Calculated properties

Formula; Space group; experimental value; Method; Remark; Result
Au; Fm-3m; a = 4.07 Å (fcc, 298 K); LAK; -; a-axis lattice constant 4.254 Å
B2 HfCo; Pm-3m; a = 3.164 Å (CsCl type); vdW-DF-cx; -; a-axis lattice constant 3.112 Å
Cs2PdSe8; I41/acd; -; PBEsol; -; "a-axis lattice constant 14.889 Å; lattice parameter c 12.873 Å"
platinum diarsenide; #205; a = 5.95 Å (C2 (pyrite type), diffraction); r2SCAN+D3; -; a-axis lattice constant 5.979 Å
bismuth tellurochloride; #186; a = 4.241 Å; optB86b-vdW; -; "a-axis lattice constant 4.258 Å; lattice parameter c 12.599 Å"
triniobium octabromide; #166; a = 7.08, c = 38.975 Å (β); B3LYP; it relaxed far from the starting structure; "a-axis lattice constant 7.237 Å; lattice parameter c 64.212 Å"
seligmannite (PbCuAsS3); -; a = 7.636, b = 8.081, c = 8.747 Å (diffraction, on the paper's own axes); PBEsol; -; "a-axis lattice constant 7.584 Å; b lattice parameter 7.969 Å"
Cu2MgSiS4; #31; a = 7.563, b = 6.448, c = 6.179 Å (single crystal, single-crystal X-ray diffraction, on the paper's own axes); PBE0; -; "a-axis lattice constant 7.571 Å; b lattice parameter 6.464 Å; lattice parameter c 6.195 Å"
Eu2ZnGe2OS6; #113; a = 9.397, c = 6.159 Å (powder XRD); vdW-DF3-opt2; -; "a-axis lattice constant 9.322 Å; lattice parameter c 6.091 Å"
barium hexaferrite; #194; a = 5.888, c = 23.22 Å (magnetoplumbite); B3LYP; -; "a-axis lattice constant 5.933 Å; lattice parameter c 23.423 Å"
Nd3Te4; I-43d; a = 9.43 Å (diffraction); r2SCAN-L; -; a-axis lattice constant 9.559 Å
TaPt3; #11; -; revPBE; -; "a-axis lattice constant 4.947 Å; b lattice parameter 5.622 Å; lattice parameter c 9.421 Å; unit-cell angle β 100.62 deg"
A15 Zr3Au; -; a = 5.482 Å (A15); rev-vdW-DF2; -; a-axis lattice constant 5.482 Å
CsYZnSe3; Cmcm; a = 4.141, b = 15.815, c = 10.928 Å (153 K, diffraction, on the paper's own axes); revPBE; -; "a-axis lattice constant 4.232 Å; b lattice parameter 16.682 Å; lattice parameter c 11.148 Å"
rubidium iron molybdate; #164; a = 5.69, c = 7.48 Å; AM05; -; "a-axis lattice constant 5.709 Å; lattice parameter c 7.719 Å"
Hf3Ge2; #127; a = 7.06, c = 3.72 Å (U3Si2 type); SCAN; -; "a-axis lattice constant 7.086 Å; lattice parameter c 3.639 Å"
dysprosium(III) sulfide; #62; a = 7.282, b = 3.878, c = 15.14 Å (295 K, powder X-ray diffraction, on the paper's own axes); rev-vdW-DF2; -; "a-axis lattice constant 7.248 Å; b lattice parameter 3.864 Å; lattice parameter c 15.088 Å"
delafossite LaCuO2; R-3m; a = 3.833, c = 17.092 Å (delafossite); HSE06; -; "a-axis lattice constant 3.834 Å; lattice parameter c 17.034 Å"
orthorhombic samarium chromite; -; a = 3.812 Å (perovskite, cubic or pseudocubic cell, on the paper's own axes); r²SCAN; -; "a-axis lattice constant 5.527 Å; b lattice parameter 7.644 Å; lattice parameter c 5.350 Å"
fluorite-type praseodymium dihydride; -; a = 5.517 Å (fcc); rVV10; -; a-axis lattice constant 5.584 Å
C15 NbCr2; -; a = 6.974 Å (diffraction); PBEsol; -; a-axis lattice constant 6.870 Å
β-magnesium molybdate; -; -; rev-vdW-DF2; -; "a-axis lattice constant 10.335 Å; b lattice parameter 9.330 Å; lattice parameter c 7.069 Å; unit-cell angle β 106.91 deg"
tungsten oxytetrachloride; #79; a = 8.48, c = 3.99 Å; PBEsol; -; "a-axis lattice constant 8.822 Å; lattice parameter c 3.883 Å"
YNiAl2; Cmcm; -; HSE06; -; "a-axis lattice constant 4.009 Å; b lattice parameter 10.325 Å; lattice parameter c 6.841 Å"